Computed values

HSE06 gives Cd1 F10 Sr4 in I4/m a calculated least direct gap of 7.58 eV and a calculated band gap with spin-orbit coupling of 7.51 eV.
r2SCAN predicts that CaScIn in Pnma has a states at the Fermi level of 0.025 per eV per atom.
r2SCAN+rVV10 gives Al2 Br8 In1 Na1 in P-3m1 a calculated least direct gap of 4.26 eV.
r2SCAN predicts that Ir6 Ru1 V1 in P4/mmm has a nearest neighbours (Ir–Ir) of 2.69 Å, a nearest neighbours (Ru–Ir) of 2.70 Å and a nearest neighbours (V–Ir) of 2.70 Å.
r2SCAN gives Hf2MnIr in P4/mmm a mean Bader basin volume (Hf) of 13.1 Å³, a mean Bader basin volume (Mn) of 16.1 Å³ and a mean Bader basin volume (Ir) of 23.7 Å³.
r2SCAN predicts that Co1 Ir1 K1 Se3 in P21/m has an electron mass (along [101]) of 3.1 m_e and an electron mass (along b) of 23 m_e.
r2SCAN predicts that Au1 F1 in I41/amd has an energy of formation of -0.61 eV per atom.
HSE06 gives C18H6Ca3O12 in R-3 a calculated least direct gap of 4.52 eV and a calculated band gap with spin-orbit coupling of 4.52 eV.
r2SCAN+rVV10 gives Te3 Tm1 in Cmcm (remark: 4f levels left out) a calculated band gap with spin-orbit coupling of 0.00 eV.
r2SCAN predicts that NiPdSe in Pnma has an electrons per atom (filled shells, Ni 3d) of 8.9, a band centre from the Fermi level (filled shells, Ni 3d) of -1.98 eV, an electrons per atom (filled shells, Pd 4d) of 9.3, a band centre from the Fermi level (filled shells, Pd 4d) of -2.82 eV, an electrons per atom (filled shells, Se 4p) of 4.4 and a band centre from the Fermi level (filled shells, Se 4p) of -5.52 eV.
r2SCAN+rVV10 gives AlSbSe4 in C2/m an interband ε2 (3 eV) of 4.6 and an interband ε2 (5 eV) of 13.
r2SCAN predicts that Cu8In3Sn in R3m has a permittivity at 633 nm (ε1) of -16 and a permittivity at 633 nm (ε2) of 22.
r2SCAN predicts that Sc3OsC3 in Cmcm has an absorption of a small sphere in water (400 to 700 nm) of 12 μm²/μm³ and an absorption of a small sphere in water (700 to 1350 nm) of 9.7 μm²/μm³.
r2SCAN+U predicts that F6 Ni1 Rb2 Zn1 in Fm-3m has an energy above hull of 2 meV/atom and a density of 4.96 g/cm³.
r2SCAN+rVV10 gives Al1 La6 Se5 in C2/m an interband ε2 (0.5 eV) of 20, an interband ε2 (0.75 eV) of 13, an interband ε2 (1 eV) of 15, an interband ε2 (1.25 eV) of 12, an interband ε2 (1.5 eV) of 7.9 and an interband ε2 (2 eV) of 5.5.
r2SCAN+SOC gives Fe1 Rh2 Sc1 in Fm-3m a spin magnetisation of 0.88 T.
r2SCAN predicts that Dy2 Ge5 Ir3 in Ibam has an elastic constant (C44) of 72.8 GPa, an elastic constant (C55) of 37.3 GPa and an elastic constant (C66) of 71.7 GPa.
r2SCAN+rVV10 predicts that Te2 V1 in C2/m has an elastic constant (C11) of 47.8 GPa, an elastic constant (C12) of 28.4 GPa, an elastic constant (C13) of 23.7 GPa, an elastic constant (C22) of 88.5 GPa, an elastic constant (C23) of 22.9 GPa and an elastic constant (C33) of 70.1 GPa.
r2SCAN gives Co2 La2 Te1 in P63/mmc (remark: metallic, and in good metals electrons carry most of the heat) a bulk over shear modulus of 2.32, a longitudinal sound speed of 3.99 km/s, a transverse sound speed of 2.09 km/s, a mean sound speed of 2.34 km/s, a Debye temperature of 236 K and a minimum lattice thermal conductivity of 0.52 W/(m K).
In experiments on Ge1 I2 (P-3m1), the band gap is 2.59 eV (optical measurement). HSE06 predicts that Ge1 I2 in R-3m has a calculated least direct gap of 2.63 eV, a calculated band gap with spin-orbit coupling of 2.44 eV and a calculated least direct gap with spin-orbit coupling of 2.45 eV.
r2SCAN+U gives GaAlVF6 in P312 a magnetisation of 0.26 T.
r2SCAN+U predicts that Cs2 I6 U1 in Fm-3m has a quadrupole coupling size (I) of 175 MHz and a highest NQR line (I) of 52.4 MHz.
r2SCAN predicts that Cu1 Ni2 Pd9 in P4/mmm has a log moment slope with log volume of 1.21 and a hydrostatic bulk modulus of 176 GPa.
r2SCAN predicts that YSc2MgRh4 in R-3m has a shear modulus of 55.0 GPa, a Young's modulus of 145 GPa, a Poisson ratio of 0.32, a density of 7.54 g/cm³, a hydrostatic bulk modulus of 134 GPa and a universal anisotropy index of 0.05.